## tetragonal strontium manganese germanide SrMnGe in P4/nmm, tetragonal, +2% uniaxial strain along [001], other dimensions held
DFT (PBEsol) results
density of states within about 0.2 eV of the Fermi level: 0.671 states/eV per atom
spin polarisation near the Fermi level: -32.96 %
largest spin moment on one atom: 2.303 μB
energy relative to the unstrained cell: 1.057 meV/atom
uniaxial stress, positive in tension: 0.659 GPa
expt.: unstrained SrMnGe (P4/nmm): ordered moment = 3.29 μB (powder, for Mn, neutron diffraction)

## monoclinic ordered Rb₀.₅K₀.₅O₃ in C2/m, monoclinic
vdW-DF3-opt2 results
density of states within about 0.2 eV of the Fermi level: 1.510 states/eV per atom

## rhombohedral Ta-Ti-Mn compound Ta₂Ti₃Mn in R3̄m, rhombohedral
DFT (r2SCAN) results
remark: without LO-TO splitting
highest zone-center phonon frequency: 362 cm⁻¹

## tetragonal barium arsenide Ba₂As in I4/mmm, tetragonal, +1.5% biaxial strain in the (100) plane
DFT (PBEsol) results
density of states within about 0.2 eV of the Fermi level: 0.627 states/eV per atom
energy relative to the unstrained cell: 3.890 meV/atom
mean in-plane stress, positive in tension: 1.117 GPa

## orthorhombic mercury arsenide HgAs₂ in Fmmm, orthorhombic
RPA@r2SCAN results
remark: doubtful: it includes the strain energy of another functional's geometry
formation energy: 0.32 eV per atom

## tetragonal Ti-Au-Cu compound TiAu₂Cu in P4mm, tetragonal
DFT (r2SCAN) results
formation energy: -0.21 eV per atom

## ZnTe (zinc telluride), +4.5% shear strain between [001] and [110]
r2SCAN+D3(BJ)-ATM results
energy relative to the unstrained cell: 6.103 meV/atom
shear stress: 1.542 GPa

## cubic tantalum aluminum fluoride TaAlF₆ in Fm3̄m, cubic
SevenNet-l3i5 (machine-learned potential) results
volume: 24.8 Å³ per atom

## BaAu2ZnIn in F222
DFT (r2SCAN) results
remark: doubtful: the k-mesh, or the interpolation on it, may be too coarse
lattice constant a: 6.408 Å
lattice constant b: 6.456 Å

## NbCoNiAl in F-43m, at 6 GPa
DFT (PBEsol) results
lowest optical phonon at the zone centre (negative if imaginary): 112.5 cm⁻¹

## monoclinic GaInSb₂Se₂Te₄ in Pm, monoclinic
vdW-DF3-opt1 results
remark: doubtful: it includes the strain energy of another functional's geometry
energy of mixing from InSbSeTe2 and GaSbSeTe2 in the R3m structure: 7.682 meV/atom

## monoclinic ordered Pt₄Sn₀.₅Ge₀.₅ in C2/m, monoclinic
DFT (PBEsol) results
volume: 16.8 Å³ per atom

## cubic magnesium scandium oxide Mg₂Sc₆O in Fm3̄m, cubic
DFT (PBEsol) results
formation energy: -0.69 eV per atom

## monoclinic Al₂GaNP₂ in Cm, monoclinic
MGGAC results
mean electron effective mass: 0.39 electron masses

## coesite (silica), +1.2% biaxial strain in the (100) plane
DFT (LDA) results
theoretical smallest direct gap: 5.689 eV
expt.: unstrained SiO2 (P42/mnm): optical gap = 8.75 eV (single crystal, 290 K, optical absorption threshold)

## monoclinic magnesium yttrium selenide MgY₄Se₇ in Cm, monoclinic, +3% uniaxial strain along [010], other dimensions held
DFT (PBEsol) results
remark: without LO-TO splitting
highest zone-center phonon frequency: 241 cm⁻¹